DFT results

Formula & Space group & System & Method & Remark & Result & lab value \\
\hline
AlB2-type scandium diboride & P6/mmm, No. 191 & [11$\bar{2}$0], [1$\bar{1}$00] shear strain component = +0.75% & PBEsol & - & density of states N(E) averaged over approximately E$_F$ ± 0.2 eV 0.307 states/eV per atom; mean carrier speed at the Fermi energy 6.068 10⁵ m/s; polarization-averaged intraband plasma energy 5.701 eV; (ρλ)_avg over directions 9.531 10⁻¹⁶ Ω m²; E$_{strain}$ 0.396 meV per atom; shear stress component 1.742 GPa & - \\
plattnerite (plumbic oxide) & - & - & LDA & - & cell volume per atom 14.2 Å^3/atom & volume = 13.88 Å³/atom (diffraction) \\
ordered HgS$_{0.5}$Se$_{0.5}$ & P3m1, No. 156 & - & LDA & - & Hill-averaged shear modulus G$_H$ 14.92 GPa; modulus of elasticity (Hill average) 41.41 GPa; single-crystal elastic constant C11 82.24 GPa; single-crystal elastic constant C12 54.20 GPa; single-crystal elastic constant C13 45.97 GPa; single-crystal elastic constant C33 95.83 GPa & - \\
TiAu2Al & Fm-3m & - & LDA & - & cell volume per atom 15.8 Å^3/atom & - \\
TiSiC2 & P-4m2 & - & PBE & - & average electron effective mass 0.46 m₀ & - \\
CdMg$_2$ & Cmcm, No. 63 & - & PBEsol & - & volumetric mass density 4.267 g/cm3; average nearest-neighbor distance 3.026 Å; unit-cell edge length a 9.188 Å; cell parameter along the b axis 5.346 Å; lattice parameter c 5.103 Å; average bond length from Cd to its 12 closest atoms 3.087 Å & - \\
A15 V3Ge & Pm-3n & - & PBE & - & formation energy -0.33 eV/atom & formation enthalpy = -141.2 kJ/mol, or -0.3659 eV/atom (cubic, 298 K) \\
metacinnabar (mercury(II) sulfide) & - & - & PET-OMAD-S (machine-learned potential) & - & longitudinal sound speed in the polycrystalline material 3.183 km/s; aggregate shear-wave velocity V$_S$ 1.362 km/s; Debye temperature from elastic constants 156.0 K & HgS (cinnabar, P3121): longitudinal speed of sound = 2.4 km/s, transverse speed of sound = 1.27 km/s; HgS (phase not stated): Debye temperature = 152 K (calorimetric, extrapolated to 0 K) \\
TaCo2Al & P4/mmm & - & r2SCAN & - & cell volume per atom 12.6 Å^3/atom & - \\
lithium osmate & R3c, No. 161 & same cell size and shape as LiNbO$_3$ & PBE & - & density of states N(E) averaged over approximately E$_F$ ± 0.2 eV 0.701 states/eV per atom & - \\
Al$_4$OsCo$_3$ & Im$\bar{3}$m, No. 229 & - & PBEsol & - & volumetric mass density 8.253 g/cm3; average nearest-neighbor distance 2.494 Å; unit-cell edge length a 5.760 Å; average bond length from Os to its 8 closest atoms 2.494 Å; average bond length from Co to its 8 closest atoms 2.494 Å & - \\
rock-salt ZnO & Fm-3m & at 6 GPa & PBEsol & - & cell volume per atom 9.5 Å^3/atom & ZnO (P63mc) at ambient pressure: volume = 11.90 Å³/atom (298 K, diffraction) \\
halite (common salt) & - & at a pressure of 8 GPa & revPBE & - & m$_h$* (harmonic average over directions) 1.109 m₀ & - \\
Al2PAs & I-42d & - & LDA & - & single-crystal elastic constant C13 62.83 GPa; single-crystal elastic constant C33 122.5 GPa; single-crystal elastic constant C44 57.70 GPa; Hill-averaged Poisson ratio 0.273; hardness (Vickers, empirical estimate) 6.688 GPa; longitudinal sound speed in the polycrystalline material 6.723 km/s & - \\
InLi & Pm$\bar{3}$m, No. 221 & - & r2SCAN & - & electron-phonon resistivity at 300 K 12.7 μΩ·cm & - \\
ordered Cd$_{0.5}$Mg$_{0.5}$Te & P3m1, No. 156 & - & PBEsol & - & volumetric mass density 4.803 g/cm3; average nearest-neighbor distance 2.796 Å; unit-cell edge length a 4.578 Å; lattice parameter c 7.467 Å; average of the 4 shortest interatomic distances from the Mg site 2.789 Å & - \\
fluorite-type lutetium dihydride & - & - & PET-OMat-S (machine-learned potential) & - & Hill-averaged shear modulus G$_H$ 58.43 GPa; modulus of elasticity (Hill average) 143.7 GPa; single-crystal elastic constant C11 136.6 GPa; single-crystal elastic constant C12 64.44 GPa; single-crystal elastic constant C44 80.74 GPa; Hill-averaged Poisson ratio 0.229 & - \\
B$_2$AsSb & R3m, No. 160 & +1.5% strain applied along the [0001] axis & PBEsol & - & K$_0$ 113 GPa & - \\
rock-salt AgCl & Fm-3m & - & LDA & - & Hill-averaged shear modulus G$_H$ 8.79 GPa; modulus of elasticity (Hill average) 25.30 GPa; single-crystal elastic constant C11 98.40 GPa; single-crystal elastic constant C12 55.34 GPa; single-crystal elastic constant C44 4.33 GPa; highest phonon frequency at q = 0 for the cell used in the calculation 208.9 cm^-1 & shear modulus = 7.94 GPa (rock salt, 295 K, Hill average of single-crystal elastic constants, ultrasonic pulse), Young's modulus = 20 GPa, C11 = 59.6 GPa (single crystal), C12 = 36.2 GPa (NaCl type, single crystal, 298 K), C44 = 6.25 GPa (single crystal, 293 K, ultrasonic) \\
rock-salt scandium monoarsenide & - & -2.4% equibiaxial strain in (001) & MACE-MPA-0 (machine-learned potential) & without LO-TO splitting & top zone-centre optical mode 261 cm^-1 & - \\
NiCoSi$_4$ & P4/mmm, No. 123 & - & PBEsol & - & volumetric mass density 5.034 g/cm3; average nearest-neighbor distance 2.301 Å; average bond length from Co to its 8 closest atoms 2.297 Å; average bond length from Ni to its 8 closest atoms 2.322 Å & - \\
magnesium monoxide & Fm$\bar{3}$m, No. 225 & at a pressure of 9 GPa & GW (G0W0@PBE) & - & computed band gap 7.80 eV & MgO (rock salt, Fm-3m) at ambient pressure: band gap = 7.83 eV \\
AlCoRhTi & P4mm, No. 99 & - & PBEsol & without LO-TO splitting & top zone-centre optical mode 400 cm^-1 & - \\
zinc-blende AlAs & F-43m & +4.5% uniaxial strain along [001] & PBE0 & - & computed band gap 2.62 eV & unstrained AlAs (zinc blende, F-43m): band gap = 2.15 eV (300 K, indirect) \\
potassium calcium trifluoride & Pm$\bar{3}$m, No. 221 & - & r2SCAN & - & computed direct band gap 7.275 eV & KCaF3 (Pnma): band gap = 10.86 eV \\
ordered Cd$_{0.5}$Zn$_{0.5}$S$_{0.5}$Se$_{0.5}$ & P3m1, No. 156 & - & HSE06+D3(BJ) & - & computed band gap 1.72 eV & Cd0.5Zn0.5S0.5Se0.5 (wurtzite, P63mc): band gap = 2.43 eV (film, 300 K, optical transmission) \\
body-centered cubic elemental potassium & - & -2.4% equibiaxial strain in (110) & PBE+D3(BJ) & - & cell volume per atom 66.8 Å^3/atom & unstrained K (Im-3m): volume = 71.77 Å³/atom (66 K, diffraction) \\
AgIn3 & P-6m2 & - & PBEsol & - & ρλ along the c-axis 9.001 10⁻¹⁶ Ω m² & - \\
Al$_6$NbHf & Cmmm, No. 65 & - & PBEsol & - & volumetric mass density 5.527 g/cm3; average nearest-neighbor distance 2.725 Å; unit-cell edge length a 5.468 Å; cell parameter along the b axis 8.704 Å; lattice parameter c 5.470 Å; average bond length from Hf to its 12 closest atoms 2.855 Å & - \\
InAuPdSb & P3m1, No. 156 & - & WC & - & density of states N(E) averaged over approximately E$_F$ ± 0.2 eV 0.355 states/eV per atom; mean carrier speed at the Fermi energy 8.441 10⁵ m/s & - \\
hexagonal rhenium diboride & P6$_3$/mmc, No. 194 & +1% strain applied along the [0001] axis & PBEsol & - & cell volume per atom 9.1 Å^3/atom & unstrained ReB2 (P63/mmc): volume = 9.08 Å³/atom (diffraction) \\
AlCuAu & F$\bar{4}$3m, No. 216 & - & r2SCAN & - & density of states N(E) averaged over approximately E$_F$ ± 0.2 eV 0.347 states/eV per atom; mean carrier speed at the Fermi energy 12.12 10⁵ m/s; single-crystal elastic constant C11 127.7 GPa; single-crystal elastic constant C12 114.1 GPa; single-crystal elastic constant C44 -0.41 GPa; polarization-averaged intraband plasma energy 9.167 eV & - \\